formula; space group; observed; theory; remark; result
TiC metal gate on 1.8 nm HfO2 over 0.4 nm SiO2 (cap plane: 1 Al, oxygen plane: 2 N, contact plane: 4 Hf); -; -; VASP (PBE); -; "VGS(th) -0.389 V; Qch/q 24.1 10¹²/cm²; effective WF 3.80 eV"
YBi3As4O16; P-4m2, tetragonal; -; r2SCAN; -; heat of formation -1.71 eV atom⁻¹
Si, doped with 10^18.78 cm⁻³ Ga, grown at 1200 °C; -; -; VASP (PBEsol with hybrid band edges); -; "log10 of the hole concentration in cm⁻³ 18.68; log10 of the solubility limit in cm⁻³ 20.04; thermodynamic supersaturation -0.570 eV"
ZnCo4; P3m1, trigonal; -; r2SCAN; -; "density 8.92 g cm⁻³; E_coh per atom 4.04 eV atom⁻¹; density of states at the Fermi energy 0.50 per eV per atom"
zinc-blende CuI; -; volume = 29.08 Å³/atom (diffraction); HSE06+D3; -; volume 26.5 Å³/atom
BaLa4Y5; P-3m1; -; PBE; -; heat of formation 0.03 eV atom⁻¹
TlGeF7; P2/m, monoclinic; -; r2SCAN+rVV10; -; "density 5.80 g cm⁻³; E_coh per atom 3.73 eV atom⁻¹"
420 °C-grown CdTe + 25% ZnTe alloy (anion share 0.2, As dopant at 10^17.4 atoms/cm³); -; -; VASP (PBEsol); in holes, at the solubility limit; doping limit in cm⁻³ (log10) 18.86